Computed values

With PET-OMat-S (machine-learned potential), we obtain for Ir5Cd [P4/mmm] (remark: without LO-TO splitting) a highest optical phonon frequency at Γ of 192 cm⁻¹.
With HSE06+D3(BJ), we obtain for CSe₂TaV [P3m1, #156] (remark: without LO-TO splitting) a highest optical phonon frequency at Γ of 632 cm⁻¹.
With PET-OMat-S (machine-learned potential), we obtain for CsH2SI [Pmma] (remark: doubtful: it relaxed to a cell whose proportions differ from the given one's by over 8%; without LO-TO splitting) a highest optical phonon frequency at Γ of 2440 cm⁻¹.
With LDA, we obtain for NiPdSn₄ [P4/mmm, #123] (remark: without LO-TO splitting) a highest optical phonon frequency at Γ of 178 cm⁻¹.
With r2SCAN, we obtain for As₃Ga₃In₂P₂ [R3m, #160] (remark: without LO-TO splitting) a highest optical phonon frequency at Γ of 362 cm⁻¹.
With PBEsol, we obtain for GaTaV [Imma, #74] (-0.5% biaxial strain parallel to (100)) (remark: without LO-TO splitting) a highest optical phonon frequency at Γ of 414 cm⁻¹.
With PET-OMat-S (machine-learned potential), we obtain for Mo₂PtRh [Pmmm, #47] (remark: without LO-TO splitting) a highest optical phonon frequency at Γ of 212 cm⁻¹.
With PBEsol, we obtain for NbV₂Zn₃ [C2/m, #12] (remark: without LO-TO splitting) a highest optical phonon frequency at Γ of 269 cm⁻¹.
With LDA, we obtain for Ge₂PbSi [C2/m, #12] (remark: without LO-TO splitting) a highest optical phonon frequency at Γ of 381 cm⁻¹.
Calculations on Nb₃Ta₂Ti [P4/mmm, #123] (in the unit cell of TiTa₂Mo₃) with PBEsol (remark: without LO-TO splitting) yield a highest optical phonon frequency at Γ of 237 cm⁻¹.
Calculations on C₂Ge₃Sn [P3m1, #156] (at 5 GPa) with r2SCAN (remark: without LO-TO splitting) yield a highest optical phonon frequency at Γ of 684 cm⁻¹.
With r2SCAN, we obtain for Al₄CoGe₂La [R3̄m, #166] (remark: without LO-TO splitting) a highest optical phonon frequency at Γ of 341 cm⁻¹.
With r2SCAN, we obtain for Be₃HgTe₄ [Amm2, #38] (remark: without LO-TO splitting) a highest optical phonon frequency at Γ of 476 cm⁻¹.
Calculations on 1T-NbTe₂ with LDA (remark: without LO-TO splitting) yield a highest optical phonon frequency at Γ of 260 cm⁻¹. Experimentally, NbTe2 (monoclinic distorted 1T, C2/m) has a highest zone-centre phonon of 254.1 cm⁻¹ (Raman spectroscopy).
Calculations on CaCuTeF [P4/nmm] (-0.75% biaxial strain in the (001) plane) with r2SCAN (remark: without LO-TO splitting) yield a highest optical phonon frequency at Γ of 296 cm⁻¹.
Calculations on IrLiNb [P6̄2m, #189] with PET-OMat-S (machine-learned potential) (remark: without LO-TO splitting) yield a highest optical phonon frequency at Γ of 498 cm⁻¹.
Calculations on Ca₂O₅Zn₃ [R3m, #160] with MACE-MPA-0 (machine-learned potential) (remark: without LO-TO splitting) yield a highest optical phonon frequency at Γ of 544 cm⁻¹.
Calculations on BMg₂N₃Zn [P6₃/mmc, #194] with GAM (remark: without LO-TO splitting) yield a highest optical phonon frequency at Γ of 1828 cm⁻¹.
With r2SCAN, we obtain for AgNiY₂ [Amm2, #38] (shear strain of +4.5% between the [001] and [100] directions) (remark: without LO-TO splitting) a highest optical phonon frequency at Γ of 186 cm⁻¹.
With MACE-MPA-0 (machine-learned potential), we obtain for NiZrO3 [R-3] (remark: without LO-TO splitting) a highest optical phonon frequency at Γ of 622 cm⁻¹.
With PBEsol, we obtain for MgCd2S3 [Immm] (remark: without LO-TO splitting) a highest optical phonon frequency at Γ of 257 cm⁻¹.
With PBEsol, we obtain for CaSrZnN2 [I4mm] (remark: without LO-TO splitting) a highest optical phonon frequency at Γ of 685 cm⁻¹.
Calculations on famatinite Cu₃S₄Sb [I4̄2m, #121] with r2SCAN (remark: without LO-TO splitting) yield a highest optical phonon frequency at Γ of 317 cm⁻¹. As measured, Cu3S4Sb (I-42m) has a highest zone-centre phonon of 344 cm⁻¹ (film, Raman).
With r2SCAN, we obtain for Cu₂S₄SiZn [Pmn2₁, #31] (remark: without LO-TO splitting) a highest optical phonon frequency at Γ of 516 cm⁻¹.